Relaxed structures from a DFT study of interstitial Fe in ZnTe (F-43m)

They can include metastable forms and reference structures, such as a clean host or a free molecule. Learned potentials proposed many of the starting structures, and made any amorphous part.

A periodic cell (FeTe27Zn27, charge +4, net moment 4 μB), relaxed in HSE06 with forces of up to 0.11 eV/Å left:
55
Lattice="9.1221 0 -9.1221 0 9.1221 -9.1221 9.1221 9.1221 0" pbc="T T T"
Te 10.688 10.641 -16.703
Te 13.698 13.654 -16.734
Te 16.723 16.657 -16.726
Zn 12.162 9.1 -15.163
Te 10.651 7.57 -13.673
Te 13.697 10.621 -13.697
Te 10.633 13.662 -13.694
Te 16.73 13.653 -13.7
Te 13.696 16.721 -13.698
Te 7.619 10.64 -13.636
Zn 6.209 6.097 -12.171
Zn 9.159 9.098 -12.162
Zn 15.167 9.099 -12.163
Zn 12.166 12.056 -12.161
Fe 12.164 15.208 -12.161
Te 13.67 7.569 -10.659
Te 16.708 10.636 -10.69
Te 10.646 4.539 -10.65
Te 7.618 7.611 -10.624
Te 4.582 10.637 -10.62
Te 10.629 10.621 -10.631
Te 7.595 13.654 -10.627
Te 13.693 13.662 -10.633
Te 10.632 16.722 -10.626
Zn 9.16 6.09 -9.161
Zn 12.164 9.098 -9.163
Zn 6.096 9.14 -9.105
Zn 9.119 12.167 -9.117
Zn 8.987 0.155 -8.981
Zn 6.192 2.961 -9.014
Zn 3.036 6.097 -8.99
Te 7.604 4.607 -7.599
Te 4.58 7.612 -7.58
Te 10.625 7.61 -7.623
Te 7.603 10.636 -7.601
Te 13.637 10.636 -7.622
Te 10.627 13.653 -7.594
Zn 6.222 0.155 -6.22
Zn 9.023 2.968 -6.178
Zn 12.173 6.1 -6.21
Zn 3.035 3.066 -6.058
Zn 0.029 6.078 -6.052
Zn 9.111 9.139 -6.096
Zn 6.086 12.167 -6.087
Zn 6.046 6.091 -6.041
Te 4.555 4.539 -4.556
Te 7.587 7.61 -4.578
Te 10.623 10.635 -4.583
Zn 0.025 3.066 -3.05
Zn 3.043 0.129 -3.04
Zn 6.057 3.068 -3.031
Zn 3.039 6.068 -3.043
Zn 8.999 6.1 -3.029
Zn 3.047 3.068 -0.024
Zn 6.051 6.08 -0.032

A periodic cell (FeTe27Zn27, charge -2, net moment 2 μB), relaxed in HSE06 with forces of up to 0.11 eV/Å left:
55
Lattice="9.1221 0 -9.1221 0 9.1221 -9.1221 9.1221 9.1221 0" pbc="T T T"
Te 13.87 13.685 -17.016
Te 10.713 10.682 -16.761
Te 16.797 16.77 -16.795
Zn 12.244 9.201 -15.194
Zn 9.138 12.136 -15.242
Zn 12.53 14.904 -15.037
Zn 14.481 13.152 -14.495
Te 17.011 13.645 -13.89
Te 10.707 7.641 -13.718
Te 7.657 10.615 -13.691
Te 13.743 16.915 -13.742
Te 13.657 10.728 -13.649
Te 10.447 13.662 -13.618
Fe 12.84 13.771 -12.844
Zn 15.036 14.883 -12.541
Zn 9.011 8.94 -12.157
Zn 6.124 12.156 -12.173
Zn 11.931 11.798 -11.928
Te 7.463 7.354 -10.777
Te 10.68 4.562 -10.678
Te 13.717 7.645 -10.714
Te 16.767 10.681 -10.711
Te 7.681 13.664 -10.682
Te 10.692 16.77 -10.686
Te 4.649 10.599 -10.646
Te 10.458 10.367 -10.468
Te 13.606 13.649 -10.447
Zn 9.145 6.134 -9.154
Zn 6.287 9.08 -9.164
Zn 3.051 6.173 -9.073
Zn 15.244 12.136 -9.139
Zn 12.154 8.946 -9.019
Zn 9.031 12.082 -9.024
Te 13.687 10.617 -7.663
Te 10.681 13.662 -7.674
Te 7.622 4.545 -7.624
Te 4.614 7.662 -7.605
Te 10.762 7.364 -7.479
Te 7.509 10.655 -7.504
Zn 9.169 9.087 -6.276
Zn 0.149 6.15 -6.19
Zn 6.144 0.074 -6.149
Zn 6.108 6.096 -6.103
Zn 12.179 12.155 -6.12
Te 4.596 4.537 -4.594
Te 7.608 7.662 -4.612
Te 10.655 10.598 -4.644
Zn 3.099 0.087 -3.09
Zn 0.088 3.052 -3.119
Zn 3.078 6.085 -3.077
Zn 6.082 9.201 -3.118
Zn 9.082 6.179 -3.047
Zn 6.199 6.16 -0.158
Zn 0.061 0.067 -0.054
Zn 3.122 3.055 -0.079

A periodic cell (FeTe27Zn27, charge -4), relaxed in HSE06:
55
Lattice="9.1221 0 -9.1221 0 9.1221 -9.1221 9.1221 9.1221 0" pbc="T T T"
Te 13.702 13.589 -16.914
Te 16.832 16.771 -16.933
Te 10.653 10.738 -16.696
Zn 15.197 12.175 -15.204
Zn 18.105 15.27 -15.171
Zn 12.246 9.29 -15.131
Zn 9.407 12.447 -15.056
Te 14.021 16.95 -14.319
Te 10.818 14.292 -13.851
Te 7.756 10.792 -13.757
Te 10.618 7.648 -13.718
Te 16.551 13.763 -13.624
Te 13.637 10.837 -13.515
Zn 14.145 14.962 -12.493
Zn 12.401 17.185 -12.229
Zn 9.022 9.074 -12.126
Zn 6.043 12.053 -12.142
Zn 12.242 12.622 -12
Fe 11.934 14.898 -11.588
Zn 9.547 15.144 -11.525
Te 7.39 7.53 -10.854
Te 4.499 10.393 -10.814
Te 10.58 10.688 -10.752
Te 10.606 4.555 -10.711
Te 13.667 7.631 -10.708
Te 16.708 10.757 -10.693
Te 7.583 13.581 -10.591
Te 11.087 16.775 -9.877
Te 4.788 5.305 -9.827
Zn 11.199 13.78 -9.739
Zn 8.989 6.193 -9.275
Zn 6.113 3.252 -9.206
Zn 12.132 9.233 -9.244
Zn 5.989 8.978 -9.119
Zn 8.985 11.96 -9.011
Te 10.575 7.723 -7.796
Te 13.686 10.786 -7.771
Te 7.717 4.658 -7.52
Te 7.497 10.454 -7.507
Te 4.56 7.648 -7.358
Te 10.435 13.421 -7.316
Zn 6.39 0.329 -6.462
Zn 12.343 6.304 -6.483
Zn 6.255 6.27 -5.954
Zn 3.074 2.879 -5.938
Zn 9.172 9.094 -5.946
Te 4.619 4.551 -4.567
Te 10.79 10.418 -4.365
Te 7.828 7.537 -4.238
Zn 9.134 12.162 -3.225
Zn 3.018 6.075 -3.11
Zn 6.113 9.168 -3.112
Zn 3.058 2.898 -0.194
Zn 9.192 9.233 -0.206
Zn 6.079 6.092 -0.069

A periodic cell (FeTe27Zn27, charge -4), relaxed in HSE06 with forces of up to 0.11 eV/Å left:
55
Lattice="9.1221 0 -9.1221 0 9.1221 -9.1221 9.1221 9.1221 0" pbc="T T T"
Te 13.717 13.592 -16.898
Te 16.802 16.777 -16.907
Te 10.656 10.757 -16.677
Zn 15.214 12.173 -15.201
Zn 18.139 15.277 -15.195
Zn 12.24 9.285 -15.121
Zn 9.349 12.417 -15.083
Te 13.969 16.948 -14.27
Te 10.831 14.192 -13.9
Te 10.622 7.649 -13.714
Te 7.732 10.779 -13.745
Te 16.608 13.755 -13.65
Te 13.661 10.82 -13.522
Zn 14.246 14.906 -12.528
Zn 12.371 17.292 -12.181
Zn 9.015 9.061 -12.121
Zn 6.042 12.069 -12.135
Zn 12.264 12.582 -12.016
Fe 11.956 14.921 -11.651
Zn 9.546 15.141 -11.531
Te 7.386 7.517 -10.852
Te 4.505 10.413 -10.795
Te 10.561 10.679 -10.755
Te 10.616 4.559 -10.704
Te 13.668 7.628 -10.707
Te 16.705 10.769 -10.706
Te 7.576 13.586 -10.587
Te 4.823 5.314 -9.827
Zn 11.24 13.792 -9.762
Te 11.03 16.844 -9.846
Zn 8.989 6.189 -9.27
Zn 12.116 9.228 -9.255
Zn 9.147 0.171 -9.248
Zn 6.109 3.234 -9.209
Zn 5.99 8.973 -9.114
Zn 8.981 11.961 -9.016
Te 10.573 7.718 -7.793
Te 13.678 10.772 -7.777
Te 7.693 4.657 -7.526
Te 7.503 10.449 -7.508
Te 4.545 7.646 -7.368
Te 10.452 13.434 -7.35
Zn 12.335 6.293 -6.478
Zn 6.345 0.314 -6.421
Zn 3.07 2.892 -5.958
Zn 6.238 6.277 -5.953
Zn 9.174 9.091 -5.945
Te 4.615 4.549 -4.571
Te 10.793 10.431 -4.383
Te 7.835 7.525 -4.246
Zn 9.164 12.164 -3.23
Zn 3.023 6.073 -3.11
Zn 6.125 9.148 -3.108
Zn 3.065 2.916 -0.176
Zn 6.078 6.09 -0.067

A periodic cell (FeTe27Zn27, charge -3, net moment 1 μB), relaxed in HSE06 with forces of up to 0.11 eV/Å left:
55
Lattice="9.1221 0 -9.1221 0 9.1221 -9.1221 9.1221 9.1221 0" pbc="T T T"
Te 13.919 13.686 -17.055
Te 16.814 16.795 -16.812
Te 10.714 10.739 -16.75
Zn 12.278 9.274 -15.189
Zn 12.668 14.807 -14.955
Zn 14.549 13.047 -14.56
Te 17.044 13.653 -13.923
Te 13.784 16.933 -13.787
Te 10.724 7.67 -13.732
Te 7.694 10.638 -13.692
Te 10.499 13.823 -13.7
Te 13.587 10.792 -13.586
Fe 12.893 13.423 -12.887
Zn 14.957 14.803 -12.653
Zn 15.198 9.282 -12.278
Zn 8.995 8.911 -12.162
Zn 6.127 12.141 -12.169
Zn 11.668 11.939 -11.692
Te 7.454 7.31 -10.814
Te 10.693 4.572 -10.694
Te 13.735 7.678 -10.736
Te 4.644 10.57 -10.656
Te 16.758 10.735 -10.71
Te 7.692 13.637 -10.669
Te 10.671 16.776 -10.668
Te 13.68 13.79 -10.484
Te 10.349 10.276 -10.359
Zn 6.084 3.099 -9.165
Zn 6.274 9.013 -9.178
Zn 3.033 6.147 -9.076
Zn 9.144 6.155 -9.149
Zn 12.161 8.92 -9.008
Zn 8.947 12.041 -8.942
Te 13.69 10.636 -7.695
Te 10.663 13.636 -7.684
Te 7.61 4.564 -7.61
Te 4.576 7.655 -7.589
Te 10.803 7.328 -7.473
Te 7.454 10.566 -7.455
Zn 9.181 9.02 -6.272
Zn 6.168 0.128 -6.17
Zn 0.175 6.175 -6.206
Zn 9.173 3.108 -6.073
Zn 6.101 6.114 -6.096
Zn 12.174 12.14 -6.124
Te 4.59 4.528 -4.59
Te 7.592 7.661 -4.576
Te 10.663 10.567 -4.642
Zn 3.106 0.03 -3.103
Zn 0.104 3.059 -3.137
Zn 3.086 6.108 -3.083
Zn 9.081 6.154 -3.035
Zn 6.22 6.188 -0.193
Zn 0.071 0.128 -0.06
Zn 3.141 3.066 -0.094

A periodic cell (FeTe27Zn27, charge +4, net moment 4 μB), relaxed in HSE06:
55
Lattice="9.1221 0 -9.1221 0 9.1221 -9.1221 9.1221 9.1221 0" pbc="T T T"
Te 10.685 10.648 -16.701
Te 13.687 13.663 -16.72
Te 16.712 16.669 -16.715
Zn 9.136 6.09 -15.167
Zn 12.153 9.11 -15.161
Zn 15.198 12.171 -15.198
Te 10.635 7.585 -13.666
Te 13.684 10.629 -13.686
Te 10.621 13.667 -13.683
Te 16.718 13.662 -13.689
Te 13.689 16.741 -13.688
Te 7.602 10.649 -13.617
Zn 9.136 3.082 -12.16
Zn 6.2 6.107 -12.165
Zn 12.151 6.091 -12.153
Zn 15.163 9.108 -12.155
Fe 12.152 15.209 -12.153
Zn 9.142 9.111 -12.149
Zn 12.154 12.058 -12.149
Te 16.701 10.645 -10.688
Te 10.635 4.556 -10.639
Te 7.6 7.617 -10.614
Te 13.664 7.584 -10.641
Te 10.618 10.63 -10.618
Te 4.571 10.651 -10.61
Te 7.586 13.665 -10.616
Te 13.682 13.669 -10.623
Te 10.618 16.74 -10.615
Zn 12.157 3.084 -9.135
Zn 9.145 6.105 -9.143
Zn 15.166 6.092 -9.137
Zn 12.152 9.111 -9.141
Zn 6.083 9.153 -9.098
Zn 9.106 12.174 -9.104
Zn 8.955 0.187 -8.953
Zn 6.204 2.941 -8.98
Zn 3.019 6.107 -8.98
Te 7.592 4.621 -7.591
Te 4.568 7.617 -7.58
Te 10.616 7.615 -7.6
Te 7.592 10.644 -7.59
Te 13.619 10.646 -7.603
Te 10.616 13.663 -7.584
Zn 6.231 0.187 -6.227
Zn 8.986 2.946 -6.197
Zn 12.169 6.109 -6.196
Zn 9.103 9.151 -6.08
Zn 3.025 3.083 -6.045
Zn 6.04 6.104 -6.038
Te 7.583 7.614 -4.568
Te 10.613 10.649 -4.571
Te 4.545 4.558 -4.545
Zn 3.032 0.155 -3.029
Zn 6.046 3.085 -3.022
Zn 8.987 6.109 -3.014

A periodic cell (FeTe27Zn27, charge -4, net moment 2 μB), relaxed in HSE06 with forces of up to 0.14 eV/Å left:
55
Lattice="9.1221 0 -9.1221 0 9.1221 -9.1221 9.1221 9.1221 0" pbc="T T T"
Te 13.915 13.572 -16.903
Te 16.785 16.701 -16.761
Te 10.701 10.661 -16.737
Zn 9.146 12.134 -15.197
Zn 12.476 14.949 -15.154
Zn 15.214 18.147 -15.206
Zn 14.15 13.053 -14.173
Te 16.91 13.516 -13.953
Te 10.663 7.585 -13.725
Te 13.717 10.44 -13.68
Te 7.628 10.593 -13.707
Te 10.427 13.833 -13.726
Te 13.615 16.869 -13.621
Fe 12.763 14.345 -12.765
Zn 15.156 14.914 -12.53
Zn 6.109 12.132 -12.198
Zn 12.217 12.119 -12.188
Zn 9.111 9.063 -12.145
Te 7.551 7.438 -10.812
Te 10.665 4.547 -10.674
Te 13.715 7.572 -10.667
Te 10.665 10.581 -10.659
Te 16.759 10.642 -10.689
Te 7.665 13.637 -10.683
Te 4.625 10.633 -10.621
Te 10.666 16.743 -10.646
Te 13.747 13.846 -10.434
Zn 9.128 6.122 -9.163
Zn 6.273 9.086 -9.197
Zn 15.172 12.111 -9.169
Zn 6.167 15.187 -9.216
Zn 12.14 9.055 -9.108
Zn 9.123 12.044 -9.113
Zn 3.053 6.151 -9.046
Te 7.635 4.513 -7.652
Te 10.697 13.638 -7.665
Te 10.769 7.443 -7.567
Te 4.639 7.651 -7.631
Te 7.585 10.637 -7.58
Te 13.708 10.578 -7.613
Zn 9.191 9.09 -6.255
Zn 6.125 6.064 -6.152
Zn 9.222 15.169 -6.157
Zn 3.081 9.095 -6.117
Zn 12.188 12.124 -6.118
Te 4.6 4.548 -4.604
Te 7.633 7.624 -4.641
Te 10.643 10.62 -4.609
Zn 3.059 6.066 -3.086
Zn 6.137 9.062 -3.069
Zn 9.148 12.184 -3.11
Zn 3.031 0.112 -3.007
Zn 9.052 6.155 -3.034
Zn 0.035 0.018 -0.016
Zn 3.102 3.075 -0.028

A periodic cell (FeTe27Zn27, net moment 4 μB), relaxed in HSE06:
55
Lattice="9.1221 0 -9.1221 0 9.1221 -9.1221 9.1221 9.1221 0" pbc="T T T"
Te 10.611 10.674 -16.764
Te 16.696 16.84 -16.755
Te 13.584 13.702 -16.728
Zn 9.097 6.177 -15.232
Zn 12.117 9.155 -15.247
Zn 15.088 12.149 -15.181
Te 10.636 7.623 -13.703
Te 13.62 10.624 -13.677
Te 7.58 10.675 -13.724
Te 10.614 13.712 -13.731
Te 16.662 13.72 -13.692
Te 13.642 16.771 -13.727
Zn 12.155 6.12 -12.183
Zn 15.176 9.137 -12.176
Zn 9.097 9.156 -12.215
Zn 12.133 12.212 -12.202
Zn 18.214 12.206 -12.194
Zn 15.148 15.272 -12.182
Te 7.62 13.688 -10.767
Te 10.612 4.6 -10.686
Te 7.572 7.646 -10.684
Te 13.682 7.6 -10.669
Te 10.667 10.621 -10.708
Te 4.518 10.685 -10.696
Te 16.686 10.68 -10.691
Te 13.65 13.722 -10.682
Te 10.598 16.767 -10.695
Zn 9.152 12.152 -9.251
Zn 12.117 3.074 -9.159
Zn 9.091 6.128 -9.164
Zn 12.174 9.126 -9.167
Zn 6.032 9.165 -9.181
Zn 18.217 9.189 -9.171
Zn 15.173 12.207 -9.164
Zn 12.142 15.269 -9.188
Te 10.611 7.646 -7.651
Te 13.647 10.681 -7.651
Zn 7.499 13.74 -7.686
Te 10.633 13.721 -7.673
Te 7.567 4.599 -7.648
Te 4.525 7.644 -7.649
Te 7.566 10.663 -7.649
Zn 6.037 0.076 -6.106
Zn 9.09 3.085 -6.13
Zn 6.048 6.129 -6.13
Zn 12.107 6.136 -6.107
Zn 9.098 9.159 -6.12
Zn 12.139 12.209 -6.131
Te 4.528 4.601 -4.609
Te 7.561 7.644 -4.611
Te 10.602 10.695 -4.616
Zn 6.047 3.072 -3.106
Zn 9.106 6.134 -3.122
Zn 12.117 9.174 -3.09
Fe 6.087 6.07 -0.02

A periodic cell (FeTe27Zn27, charge +2, net moment 4 μB), relaxed in DD-RSH-CAM with forces of up to 0.11 eV/Å left:
55
Lattice="9.1221 0 -9.1221 0 9.1221 -9.1221 9.1221 9.1221 0" pbc="T T T"
Te 10.634 10.63 -16.733
Te 13.687 13.674 -16.679
Te 16.725 16.728 -16.724
Te 10.648 7.59 -13.681
Te 7.598 10.654 -13.677
Te 13.683 10.67 -13.684
Te 10.683 13.675 -13.681
Fe 13.679 13.651 -13.687
Te 16.685 13.674 -13.687
Te 13.683 16.713 -13.684
Zn 9.115 9.117 -12.216
Zn 6.182 6.212 -12.066
Zn 12.034 12.033 -12.033
Te 10.652 4.558 -10.651
Te 13.679 13.673 -10.686
Te 7.659 7.643 -10.584
Te 13.682 7.59 -10.648
Te 10.583 10.566 -10.585
Te 16.73 10.632 -10.637
Te 4.567 10.654 -10.647
Te 7.598 13.68 -10.647
Te 10.643 16.728 -10.642
Zn 6.11 3.017 -9.114
Zn 9.121 6.02 -9.124
Zn 3.013 6.112 -9.111
Zn 6.027 9.118 -9.129
Zn 12.216 9.118 -9.116
Zn 9.123 12.209 -9.122
Zn 9.121 18.238 -9.124
Te 10.582 7.642 -7.665
Te 7.658 10.566 -7.663
Te 7.593 4.558 -7.593
Te 4.563 7.589 -7.596
Te 13.677 10.653 -7.598
Te 10.647 13.678 -7.598
Zn 12.061 6.22 -6.181
Zn 6.217 12.034 -6.206
Zn 6.113 0.031 -6.111
Zn 9.117 3.017 -6.109
Zn 3.049 3.058 -6.074
Zn 0.012 6.113 -6.11
Zn 6.074 6.078 -6.071
Zn 3.013 9.114 -6.109
Zn 9.13 9.118 -6.031
Te 4.561 4.56 -4.562
Te 7.597 7.59 -4.564
Te 10.647 10.652 -4.569
Zn 3.012 0.031 -3.01
Zn 0.01 3.016 -3.012
Zn 6.076 3.06 -3.047
Zn 3.051 6.078 -3.049
Zn 9.113 6.113 -3.012
Zn 6.11 9.113 -3.014
Zn 3.014 3.017 -0.004
Zn 6.111 6.113 -0.009

A periodic cell (FeTe27Zn27, charge +1, net moment 3 μB), relaxed in DD-RSH-CAM:
55
Lattice="9.1221 0 -9.1221 0 9.1221 -9.1221 9.1221 9.1221 0" pbc="T T T"
Te 10.634 10.642 -16.733
Te 13.696 13.666 -16.69
Te 16.724 16.728 -16.727
Zn 9.118 6.099 -15.212
Zn 12.151 9.145 -15.209
Te 10.647 7.598 -13.69
Te 7.596 10.645 -13.678
Te 13.696 10.686 -13.697
Fe 13.696 13.64 -13.685
Te 10.631 13.677 -13.684
Te 16.689 13.666 -13.696
Te 13.685 16.728 -13.684
Zn 9.12 3.038 -12.152
Zn 9.115 9.113 -12.195
Zn 15.21 9.145 -12.151
Zn 6.118 6.144 -12.1
Zn 12.078 12.121 -12.077
Te 10.65 4.56 -10.652
Te 7.631 7.606 -10.622
Te 13.689 7.598 -10.65
Te 4.563 10.65 -10.644
Te 10.622 10.589 -10.624
Te 16.73 10.643 -10.635
Te 7.596 13.678 -10.638
Te 13.682 13.678 -10.629
Te 10.642 16.726 -10.643
Zn 6.099 3.026 -9.107
Zn 12.153 3.038 -9.119
Zn 9.123 6.045 -9.121
Zn 3.02 6.105 -9.105
Zn 15.212 6.098 -9.119
Zn 6.045 9.103 -9.142
Zn 12.196 9.114 -9.115
Zn 9.137 12.184 -9.137
Te 7.665 10.56 -7.668
Te 7.592 4.563 -7.592
Te 4.555 7.604 -7.591
Te 10.624 7.604 -7.632
Te 13.676 10.644 -7.596
Te 10.635 13.678 -7.596
Zn 6.21 12.057 -6.208
Zn 6.1 0.018 -6.099
Zn 9.109 3.026 -6.099
Zn 3.043 3.053 -6.077
Zn 6.075 6.088 -6.073
Zn 12.104 6.145 -6.117
Zn 9.143 9.103 -6.047
Te 4.56 4.56 -4.561
Te 7.591 7.604 -4.556
Te 10.642 10.649 -4.564
Zn 3.024 0.019 -3.024
Zn 6.079 3.054 -3.043
Zn 3.047 6.088 -3.046
Zn 9.108 6.105 -3.021
Zn 0.001 0 -0.001

A periodic cell (FeTe27Zn27, charge -1, net moment 3 μB), relaxed in DD-RSH-CAM with forces of up to 0.24 eV/Å left:
55
Lattice="9.1221 0 -9.1221 0 9.1221 -9.1221 9.1221 9.1221 0" pbc="T T T"
Te 10.612 10.667 -16.759
Te 16.676 16.85 -16.783
Te 13.581 13.702 -16.726
Zn 18.177 15.265 -15.281
Zn 12.104 9.145 -15.229
Zn 15.089 12.161 -15.195
Te 10.606 7.593 -13.731
Te 13.621 10.618 -13.678
Te 7.577 10.667 -13.724
Te 10.611 13.707 -13.727
Te 16.646 13.717 -13.664
Te 13.643 16.773 -13.731
Zn 6.029 6.148 -12.176
Zn 12.157 6.151 -12.178
Zn 9.106 9.145 -12.232
Zn 15.147 9.123 -12.157
Zn 12.136 12.201 -12.203
Zn 18.203 12.219 -12.188
Te 7.613 13.701 -10.764
Te 10.618 4.604 -10.686
Te 13.673 7.605 -10.656
Te 7.574 7.654 -10.682
Te 10.661 10.618 -10.717
Te 4.522 10.694 -10.693
Te 16.688 10.678 -10.693
Te 13.658 13.716 -10.68
Te 10.608 16.772 -10.694
Zn 9.142 12.162 -9.255
Zn 3.042 6.148 -9.188
Zn 9.101 6.134 -9.162
Zn 12.175 9.126 -9.183
Zn 6.04 9.173 -9.172
Zn 18.209 9.187 -9.159
Zn 15.179 12.199 -9.158
Zn 12.119 3.082 -9.139
Te 10.672 13.719 -7.696
Zn 7.516 13.755 -7.708
Te 7.57 4.605 -7.641
Te 4.531 7.652 -7.64
Te 10.614 7.651 -7.641
Te 7.572 10.652 -7.646
Te 13.643 10.682 -7.648
Zn 9.089 3.076 -6.123
Zn 6.05 6.135 -6.112
Zn 12.108 6.115 -6.114
Zn 9.092 9.163 -6.12
Zn 15.176 9.188 -6.13
Zn 12.146 12.223 -6.138
Te 4.525 4.603 -4.597
Te 7.571 7.652 -4.598
Te 10.603 10.709 -4.614
Zn 6.072 3.082 -3.098
Zn 9.105 6.116 -3.11
Zn 12.122 9.178 -3.092
Fe 6.069 6.064 -0.029

A periodic cell (FeTe27Zn27, charge -2, net moment 2 μB), relaxed in DD-RSH-CAM:
55
Lattice="9.1221 0 -9.1221 0 9.1221 -9.1221 9.1221 9.1221 0" pbc="T T T"
Te 14.009 13.533 -16.947
Te 16.819 16.712 -16.768
Te 10.739 10.648 -16.727
Zn 12.538 15.052 -15.368
Zn 9.141 12.071 -15.206
Zn 14.198 13.113 -14.258
Te 10.286 14.033 -13.951
Te 16.901 13.488 -13.93
Te 10.705 7.579 -13.699
Te 7.66 10.566 -13.666
Te 13.732 16.916 -13.703
Te 13.61 10.61 -13.598
Fe 12.633 14.459 -12.866
Zn 15.182 14.913 -12.488
Zn 6.119 12.11 -12.153
Zn 9.116 8.979 -12.113
Zn 11.945 12.158 -12.148
Te 7.532 7.38 -10.777
Te 10.705 4.509 -10.683
Te 13.745 7.586 -10.697
Te 16.771 10.637 -10.704
Te 7.69 13.597 -10.652
Te 4.642 10.57 -10.611
Te 10.56 10.551 -10.591
Te 10.684 16.729 -10.647
Te 13.666 13.752 -10.43
Zn 9.156 6.062 -9.169
Zn 12.164 9.046 -9.168
Zn 15.243 12.117 -9.165
Zn 3.141 12.173 -9.153
Zn 6.293 9.052 -9.145
Zn 3.025 6.137 -8.992
Zn 9.047 12.006 -8.992
Te 13.705 10.596 -7.668
Te 7.638 4.486 -7.641
Te 10.769 7.464 -7.626
Te 4.637 7.616 -7.588
Te 10.665 13.617 -7.619
Te 7.496 10.624 -7.468
Zn 9.171 9.056 -6.254
Zn 6.178 0.033 -6.173
Zn 6.148 6.041 -6.106
Zn 0.097 6.06 -6.102
Zn 3.131 9.116 -6.071
Zn 12.199 12.113 -6.097
Te 4.622 4.496 -4.588
Te 7.597 7.646 -4.608
Te 10.656 10.569 -4.625
Zn 3.105 6.044 -3.073
Zn 6.091 9.146 -3.109
Zn 9.195 12.153 -3.116
Zn 3.069 0.075 -3.038
Zn 9.01 6.17 -2.98
Zn 6.214 6.101 -0.123
Zn 0.066 0.056 -0.016

A periodic cell (FeTe27Zn27, charge +4), relaxed in DD-RSH-CAM with forces of up to 0.12 eV/Å left:
55
Lattice="9.1221 0 -9.1221 0 9.1221 -9.1221 9.1221 9.1221 0" pbc="T T T"
Te 10.68 10.639 -16.707
Te 13.702 13.646 -16.745
Te 16.722 16.674 -16.727
Zn 9.134 6.091 -15.192
Zn 12.161 9.124 -15.172
Te 10.645 7.572 -13.677
Te 13.692 10.629 -13.689
Te 16.74 13.644 -13.703
Te 10.617 13.674 -13.706
Te 13.711 16.731 -13.722
Te 7.604 10.63 -13.648
Zn 6.2 6.097 -12.184
Zn 9.149 9.125 -12.167
Zn 15.177 9.125 -12.158
Zn 12.166 12.107 -12.161
Fe 12.164 15.254 -12.158
Te 10.648 4.529 -10.652
Te 13.675 7.571 -10.654
Te 16.719 10.63 -10.678
Te 7.62 7.605 -10.634
Te 4.579 10.618 -10.621
Te 10.633 10.63 -10.639
Te 7.587 13.646 -10.626
Te 13.711 13.674 -10.62
Te 10.618 16.735 -10.599
Zn 9.149 6.09 -9.157
Zn 12.163 9.124 -9.155
Zn 15.19 6.092 -9.139
Zn 6.095 9.133 -9.107
Zn 9.116 12.173 -9.113
Zn 9.015 0.122 -9.004
Zn 6.182 2.968 -9.028
Zn 3.036 6.092 -8.994
Te 7.603 4.603 -7.599
Te 4.576 7.605 -7.57
Te 10.63 7.603 -7.632
Te 7.604 10.619 -7.601
Te 13.645 10.635 -7.618
Te 10.624 13.645 -7.583
Zn 6.189 0.119 -6.198
Zn 9.028 2.973 -6.165
Zn 12.174 6.094 -6.205
Zn 3.031 3.051 -6.062
Zn 9.113 9.131 -6.094
Zn 6.089 12.172 -6.092
Zn 6.058 6.092 -6.043
Te 4.553 4.529 -4.554
Te 7.586 7.605 -4.567
Te 10.628 10.615 -4.58
Zn 0.019 3.049 -3.051
Zn 3.045 0.095 -3.04
Zn 6.062 3.053 -3.031
Zn 3.039 6.079 -3.043
Zn 9.012 6.103 -3.015
Zn 3.05 3.054 -0.02

A periodic cell (FeTe27Zn27, charge -4), relaxed in DD-RSH-CAM:
55
Lattice="9.1221 0 -9.1221 0 9.1221 -9.1221 9.1221 9.1221 0" pbc="T T T"
Te 16.8 16.8 -16.996
Te 13.695 13.628 -16.839
Te 10.607 10.848 -16.671
Zn 18.115 15.278 -15.272
Zn 12.114 9.352 -15.105
Zn 9.331 12.503 -15.012
Te 14.046 16.961 -14.281
Te 7.685 10.78 -13.791
Te 10.845 14.232 -13.785
Te 10.529 7.673 -13.717
Te 16.626 13.79 -13.66
Te 13.711 10.735 -13.568
Zn 13.151 13.012 -12.449
Zn 14.497 15.228 -12.197
Zn 8.903 9.072 -12.131
Zn 12.832 17.305 -11.895
Zn 9.673 14.775 -11.354
Fe 12.188 14.981 -11.445
Te 10.545 10.703 -10.818
Te 16.699 10.781 -10.798
Te 10.578 4.57 -10.734
Te 7.337 7.502 -10.738
Te 13.627 7.624 -10.74
Te 4.528 10.516 -10.742
Te 7.507 13.514 -10.581
Te 10.804 16.838 -10.116
Zn 11.3 13.352 -9.925
Te 4.652 5.194 -9.431
Zn 12.051 9.218 -9.3
Zn 9.129 0.281 -9.241
Zn 6.126 3.172 -9.248
Zn 8.982 6.111 -9.208
Zn 5.88 8.989 -9.026
Zn 8.914 11.847 -9.024
Te 10.542 7.709 -7.786
Te 13.618 10.749 -7.821
Te 7.651 4.62 -7.49
Te 7.496 10.368 -7.455
Te 4.332 7.683 -7.384
Te 10.377 13.419 -7.438
Zn 6.317 0.322 -6.53
Zn 12.317 6.374 -6.402
Zn 6.133 12.165 -6.091
Zn 6.127 6.332 -6.028
Zn 12.079 11.993 -6.024
Zn 9.176 9.026 -5.856
Te 4.52 4.561 -4.661
Te 10.841 10.384 -4.355
Te 7.795 7.399 -4.274
Zn 9.195 12.155 -3.328
Zn 2.978 6.094 -3.155
Zn 5.99 2.998 -3.128
Zn 6.167 9.061 -3.139
Zn 3.03 3.011 -0.149
Zn 6.036 6.1 -0.09
